DFT results

GW (G₀W₀@r2SCAN) run on K₂LaSbTe₃S in Pm, #6 finished: calculated VBM–CBM gap = 2.20 eV
PET-MAD-S 1.6 (machine-learned potential) run on B8 BaO, biaxially strained by -2% in the (101̄0) plane finished: cell volume per atom = 20.2 Å3/atom
mBJ run on BaSc₂Se₄O₁₂ in P1̄, #2 finished: calculated direct band gap = 5.155 eV
DFT-r2SCAN run on W₃Co₂Cu₃ in P6̄2m, #189, in the Ti₃Co₂Cu₃ lattice finished: average nearest-neighbor distance = 2.494 Å, average W-site bond length (12 nearest neighbors) = 2.658 Å
DFT-HSE06 run on PbFBr in Cmcm, #63, unrelaxed symmetry: Cmcm (remark: doubtful: it includes the strain energy of another functional's geometry) finished: formation energy per atom = -1.72 eV/atom
MACE-MPA-0 (machine-learned potential) run on Fe₄Co₃Ni in I4/mmm, #139 (remark: without LO-TO splitting) finished: top zone-centre optical mode = 255 1/cm
DFT-r2SCAN run on ScInPbI₆ in P312, #149 finished: elastic modulus C13 = 9.41 GPa, elastic modulus C33 = 14.55 GPa, elastic modulus C44 = 5.95 GPa, ν_H = 0.344, longitudinal sound velocity v_l (polycrystalline) = 2.073 km s⁻¹, aggregate shear-wave velocity V_S = 1.011 km s⁻¹
DFT-PBEsol run on TaW3Ir2 in Cmmm (remark: doubtful: it relaxed to a cell whose proportions differ from the given one's by over 8%) finished: softest optical mode frequency at q = 0 (negative if unstable) = 52.10 1/cm
PET-MAD-S 1.6 (machine-learned potential) run on RhSi2 in Fm-3m, on the lattice of RhGe2 finished: longitudinal sound velocity v_l (polycrystalline) = 5.016 km s⁻¹, aggregate shear-wave velocity V_S = 1.925 km s⁻¹, θ_D from the mean sound velocity = 253.4 K
LAK run on In2WO6 in I-42m finished: cell volume per atom = 13.3 Å3/atom
PET-OMAD-S (machine-learned potential) run on RePt₅ in P6̄2m, #189 finished: Hill shear modulus = 81.62 GPa, aggregate Young's modulus Y (VRH) = 223.5 GPa, elastic modulus C11 = 420.9 GPa, elastic modulus C12 = 229.4 GPa, elastic modulus C13 = 202.5 GPa, elastic modulus C33 = 454.6 GPa
r2SCAN+D3(BJ) run on C₆H₆N₂O₂Te in P1̄, #2, biaxially strained by +1% in the (001) plane finished: m_h* (harmonic average over directions) = 2.234 m_0
DFT-PBEsol run on Mg₃BN₃ in P4/mmm, #123, biaxially strained by -1% in the (001) plane finished: calculated VBM–CBM gap = 0.25 eV
HSE06+D3 run on C6H12S2 in P-1, at 0.5 GPa finished: calculated direct band gap = 3.409 eV
DFT-r2SCAN run on Au₂NiIn in I4/mmm, #139 (remark: doubtful) finished: lattice parameter a = 4.095 Å, c = 7.843 Å
DFT-r2SCAN run on Ga₃AlPAs₃ in P3m1, #156, biaxially strained by +1% in the (101̄0) plane finished: c = 13.18 Å, D_calc = 4.546 g cm⁻³, average nearest-neighbor distance = 2.423 Å, shortest P–neighbor distance in the first coordination shell = 2.389 Å, d_max from P to its first coordination shell = 2.419 Å, out-of-plane strain normal to (101̄0) = -0.529 %
DFT-r2SCAN run on HfWSe₄ in P2/m, #10, biaxially strained by +0.75% in the (001) plane finished: electronic DOS in a window of about ±0.2 eV centered on the Fermi energy = 0.541 states/eV per atom
HSEsol run on C₇H₉NO₂Se in P1, #1, +2.4% strain applied along the [001] axis finished: calculated direct band gap = 5.166 eV
vdW-DF3-opt1 run on RbInAsH in P6₃mc, #186 finished: softest optical mode frequency at q = 0 (negative if unstable) = 41.71 1/cm
r2SCAN+rVV10 run on MnGa₂SbO₈ in Cmmm, #65, under 15 GPa finished: electronic DOS in a window of about ±0.4 eV centered on the Fermi energy = 0.209 states/eV per atom, electron spin polarization in an energy window around E_F = 76.98 %, largest local magnetic moment (spin contribution) = 2.275 μ_B
DFT (LDA) run on CaSnO₃ in P4/mbm, #127 finished: formation energy per atom = -2.56 eV/atom
DFT-PBEsol run on rhombohedral ScCuO₂ finished: cell volume per atom = 12.6 Å3/atom; vs lab value: volume = 12.75 Å³/atom (diffraction)
DFT-r2SCAN run on Ti₂NbSb in Ama2, #40, under biaxial strain of -2.25% in the (001) plane, other dimensions fixed finished: electronic DOS in a window of about ±0.2 eV centered on the Fermi energy = 1.203 states/eV per atom, energy relative to the unstrained structure = 19.84 meV per atom, average of the two in-plane principal stresses (tension taken as positive) = -7.879 GPa
PBEsol+SOC run on Ca₂Cu₂Cr₂TeS₅ in Pm, #6 finished: largest local magnetic moment (spin contribution) = 2.950 μ_B, magnitude of the largest atomic orbital magnetic moment = 0.017 μ_B